Simulation summary

When Si (Fd-3m) is measured, the volume is 20.02 Å³/atom (298 K, diffraction). When β-tin Si (I4_1/amd, #141) is calculated with PET-MAD-S 1.6 (machine-learned potential), the average volume per atom is 15 Å3/atom.
We ran MACE-MPA-0 (machine-learned potential) on orthorhombic PtNiGe2 (platinum nickel germanide) (Pmc2_1, #26) (+1.2% biaxial strain in the (001) plane) and found that its average volume per atom is 15 Å3/atom.